| Compound | Space group | System | Theory | Remark | Result | experiment |
|---|---|---|---|---|---|---|
| cubic ordered AlSb₀.₇₅As₀.₂₅ | P4̄3m, cubic | - | MACE-MPA-0 (machine-learned potential) | - | empirically predicted hardness HV 4.031 GPa; polycrystalline longitudinal sound velocity 4.747 km/s; isotropic aggregate VS 2.568 km/s; θD^el 280.6 K | - |
| monoclinic In1 La2 O6 Sc1 (0 1 0) | P2₁/c, monoclinic | 11.5 Å thick layer | DFT-PBE | - | surface energy per unit area 1.05 J/m^2 | - |
| orthorhombic Au2 Hg6 O3 S1 | Pmm2, orthorhombic | - | MACE-MPA-0 (machine-learned potential) | doubtful: it includes the strain energy of another functional's geometry | ΔEf -0.09 eV per atom | - |
| monoclinic Mg1 Pb1 (1 0 0) | C2/m, monoclinic | 11.0 Å thick layer | DFT-PBEsol | - | average nearest-neighbour interatomic distance 3.115 angstrom; distance between the top and bottom atomic planes of the slab 8.206 angstrom; shortest interatomic contact 3.069 angstrom | - |
| Ta2NbN3 | P-62c | Hf substituting for Ta (6-fold site), 1 in 12 | DFT-PBE | - | D(E) averaged from about 0.4 eV below to about 0.4 eV above EF 0.096 states/eV per atom | - |
| rock-salt ScN | Fm-3m | (110) surface, 12.8 Å film | DFT-PBE | - | ionization energy 3.33 eV | - |
| cubic Nb1 W3 | Fm3̄m, cubic | - | DFT-r2SCAN | - | V/N 16.2 Å3/atom | - |
| trigonal ordered Ta₀.₇₅Nb₀.₂₅S₂ | P3̄m1, trigonal | free-standing 2D crystal, 1 layer thick | r2SCAN+D3(BJ) | - | average nearest-neighbour interatomic distance 2.467 angstrom; vertical height h between the lowest and highest atoms 3.040 angstrom; cell length a 6.747 angstrom | - |
| Bi3SbTe6 | - | neutral Te vacancy (site 1 of 6) in a sheet, 20-atom cell | HSE03 | - | ionization energy 5.00 eV | - |
| trigonal ordered Hg₀.₅Mg₀.₅S | P3m1, trigonal | - | DFT-PBEsol | - | calculated largest eigenvalue gap in the neighborhood of the Fermi level 0.660 eV; calculated gap between the highest occupied and lowest unoccupied levels 0.660 eV | - |
| ZnTe | F-43m | (110) surface, 4.3 Å film | DFT-HSE06 | - | calculated direct band gap 3.232 eV | bulk ZnTe (F-43m): band gap = 2.39 eV (2 K) |
| chalcopyrite-type LiPN₂ (1 1 0) | - | 6.4 Å thick layer | HSE06@PBE | - | calculated VBM–CBM gap 4.47 eV | - |
| cubic potassium fluoride (KF) | Fm3̄m, cubic | (1 1 0) surface plane, 5.6 Å thick layer | DFT-PBE | - | calculated direct band gap 4.496 eV | bulk KF (rocksalt, Fm-3m): band gap = 10.7 eV |
| monoclinic Pb8 S1 Se3 Te4 | C2/m, monoclinic | - | AM05 | doubtful: it includes the strain energy of another functional's geometry | ΔEf -0.44 eV per atom | - |
| Al4TaNb3O16 | Immm | neutral Nb-on-Al antisite (site 2 of 2), 24-atom cell, from the pure elements | DFT-r2SCAN | doubtful | defect formation energy 1.57 eV | - |
| HfTi4N5 | Immm | (001) surface, 22.7 Å film | r2SCAN+rVV10 | - | calculated VBM–CBM gap 0.00 eV | - |
| hexagonal Mo1 Nb1 S2 Se2 | P6̄m2, hexagonal | Fe(Mo) center, on 1 of 4 sublattice sites | PBE+D3(BJ) | - | D(E) averaged from about 0.4 eV below to about 0.4 eV above EF 0.490 states/eV per atom; spin polarization near the Fermi level 14.25 %; total magnetization of the cell 1.127 μB; maximum site-projected spin moment 1.097 μB | - |
| TiTaAl4 | Amm2 | (010) surface, 7.8 Å film | DFT-PBE | - | vacuum work function 4.34 eV | - |
| orthorhombic Ir1 O4 Ru1 | Cmmm, orthorhombic | - | SevenNet-0 (machine-learned potential) | - | V/N 10.9 Å3/atom | - |
| monoclinic N3 Ti1 Zr2 | P2/m, monoclinic | neutral Vac(Ti) center, 24-atom cell, μi = μi(pure element) | MACE-MPA-0 (machine-learned potential) | - | defect formation energy 2.68 eV | - |
| monoclinic Al2 In1 N6 Sc1 Y2 | C2/m, monoclinic | - | PET-OMat-S (machine-learned potential) | - | ΔEf -1.12 eV per atom | - |
| monoclinic As2 Fe2 H2 O10 Pb1 | C2/m, monoclinic | Pt(Fe) center, x_Pt = 25% | DFT-r2SCAN | not the ground state | total magnetization of the cell 14 μB; maximum site-projected spin moment 3.865 μB | - |
| tetragonal calcium chromate (CaCrO₄) | I4₁/amd, tetragonal | (1 1 0) surface plane, 5.2 Å thick layer | B3LYP | doubtful | calculated direct band gap 4.292 eV | - |
| trigonal S1 Se2 Sn3 (101̄0) | P3̄m1, trigonal | 10.8 Å thick layer | DFT-PBEsol | - | conduction band minimum below the vacuum level 4.33 eV | - |
| S5 Sb4 Sc4 Se1 Te6 | - | free-standing 2D crystal | DFT-PBE | doubtful | conduction band minimum below the vacuum level 4.69 eV | - |
| trigonal Mo3 S2 Se6 W1 | P3m1, trigonal | neutral Vac(Se) center (site 4 of 6), simulation box of 36 atoms | GFN1-xTB (tight binding) | - | calculated largest eigenvalue gap in the neighborhood of the Fermi level 0.548 eV; calculated gap between the highest occupied and lowest unoccupied levels 0.548 eV | - |
| monoclinic In3 O6 Sc1 | Cm, monoclinic | - | SCAN | - | electron effective mass 0.27 m₀ | - |
| trigonal Te | P3121 | (0001) surface, 6.0 Å film | PBE+D3(BJ) | - | calculated VBM–CBM gap 0.58 eV | bulk Te (hexagonal, P3121): band gap = 0.33 eV |
| tetragonal Mo1 Ni4 (0 0 1) | I4/m, tetragonal | 7.0 Å thick layer | DFT-PBE | - | D(E) averaged from about 0.2 eV below to about 0.2 eV above EF 1.019 states/eV per atom | - |
| orthorhombic O5 Ti1 W1 (1 0 0) | Pmn2₁, orthorhombic | 3.8 Å thick layer | DFT-PBEsol | - | surface energy per unit area 0.48 J/m^2 | - |
| orthorhombic Ag1 Al3 | Cmmm, orthorhombic | Cu(Ag) center, on 1 of 8 sublattice sites | DFT (LDA) | - | D(E) averaged from about 0.4 eV below to about 0.4 eV above EF 0.355 states/eV per atom | - |
| trigonal Hf1 S3 Se1 Zr1 | P3m1, trigonal | Bi(Se) center, on 1 of 4 sublattice sites | DFT-r2SCAN | doubtful: it includes the strain energy of another functional's geometry | energy of substitution 2.81 eV | - |